Computed values

tetragonal VAs (I4_1md)
functional: r²SCAN
cell volume per atom: 15.0 Å^3/atom

CsTaAs2O8 (C2/m), +0.5% biaxial strain in the (010) plane
functional: HSE06
cell volume per atom: 18.8 Å^3/atom

monoclinic ScRe5 (C2/m)
functional: HSE06
cell volume per atom: 15.2 Å^3/atom

hexagonal ordered Mg0.5Zn0.5Se (P-6m2), uniaxial [0001] strain of +1%
functional: PBEsol
cell volume per atom: 23.3 Å^3/atom

cubic NaSrHgBi (F-43m)
functional: PET-MAD-S 1.6 (machine-learned potential)
cell volume per atom: 31.3 Å^3/atom

monoclinic CoCu2Al4 (C2/m), (001)-plane biaxial strain: +3%
functional: HSE06
cell volume per atom: 13.6 Å^3/atom

orthorhombic ZnBe2S2Se (C222)
functional: r²SCAN
cell volume per atom: 15.7 Å^3/atom

monoclinic Au8Zn2Mg (C2/m)
functional: SOGGA11
cell volume per atom: 16.9 Å^3/atom

2H-MoTe2
functional: rVV10
cell volume per atom: 26.7 Å^3/atom
observed: volume 24.96 Å³/atom (diffraction)

Ca6Cd2N (Fm-3m), -1% biaxial strain in the (111) plane
functional: BEEF-vdW
cell volume per atom: 29.1 Å^3/atom

Ti2Ag5 (I4/mmm), -0.75% uniaxial strain along [100]
functional: PBEsol
cell volume per atom: 16.5 Å^3/atom

tetragonal ordered Sn0.25Ge0.5Si0.25O2 (P-4)
functional: PBEsol
cell volume per atom: 16.9 Å^3/atom

trigonal PtCu3Al6 (P3m1)
functional: r2SCAN-L
cell volume per atom: 15.0 Å^3/atom

orthorhombic ordered Cd0.5Zn0.5S0.5Se0.5 (Pmm2)
functional: PBEsol
cell volume per atom: 23.5 Å^3/atom

PdIn2F5 (P4/mmm), -1% biaxial strain in the (001) plane
functional: r²SCAN
cell volume per atom: 18.4 Å^3/atom

rhombohedral H4GeNBr3 (R3)
functional: LDA
remark: doubtful: it relaxed to a cell whose proportions differ from the given one's by over 8%
cell volume per atom: 17.2 Å^3/atom

monoclinic AuSn4InSb4 (P2)
functional: r²SCAN
remark: doubtful: this method may have relaxed the cell to another structure than the given one
cell volume per atom: 28.0 Å^3/atom

tetragonal In2AlTe4 (I-4)
functional: MS-B86bl
cell volume per atom: 37.8 Å^3/atom

hexagonal WN (P6_3mc)
functional: r²SCAN
cell volume per atom: 11.8 Å^3/atom
observed: WN (P-6m2): volume 10.23 Å³/atom (diffraction)

tetragonal PbZn4Se5 (I4/mmm)
functional: SCAN
cell volume per atom: 21.1 Å^3/atom

CsInBiH (P3m1)
functional: MACE-MPA-0 (machine-learned potential)
cell volume per atom: 34.0 Å^3/atom

orthorhombic TaPt2Pd (Pmmn), (001)-plane biaxial strain: +0.8%
functional: r²SCAN
cell volume per atom: 15.6 Å^3/atom

orthorhombic LiSnNO (Pmmn)
functional: r²SCAN
cell volume per atom: 10.6 Å^3/atom

Pb4ZnS5 (I4)
functional: PET-OMAD-S (machine-learned potential)
cell volume per atom: 24.0 Å^3/atom

orthorhombic LaFeIrAsP (C222)
functional: HISS
cell volume per atom: 17.3 Å^3/atom

orthorhombic MnPd5 (Amm2), uniaxial [100] strain of -0.75%
functional: MACE-MPA-0 (machine-learned potential)
cell volume per atom: 15.5 Å^3/atom

monoclinic HfSn2S2Se4 (Cm)
functional: rev-vdW-DF2
cell volume per atom: 25.1 Å^3/atom

W (Pm-3n)
functional: EAM (force field)
cell volume per atom: 16.6 Å^3/atom
observed: volume 16.42 Å³/atom (diffraction)

monoclinic Co4Pd3Pt2 (C2/m)
functional: EAM (force field)
cell volume per atom: 13.2 Å^3/atom

monoclinic InGaAl4Sb4P2 (Cm)
functional: r2SCAN+D3(BJ)
cell volume per atom: 26.6 Å^3/atom

tetragonal TiFePd2 (I4/mmm)
functional: PBEsol
cell volume per atom: 13.9 Å^3/atom

trigonal ordered Hg0.375Mg0.625S0.875Se0.125 (P3m1)
functional: PET-MAD-S 1.6 (machine-learned potential)
cell volume per atom: 24.4 Å^3/atom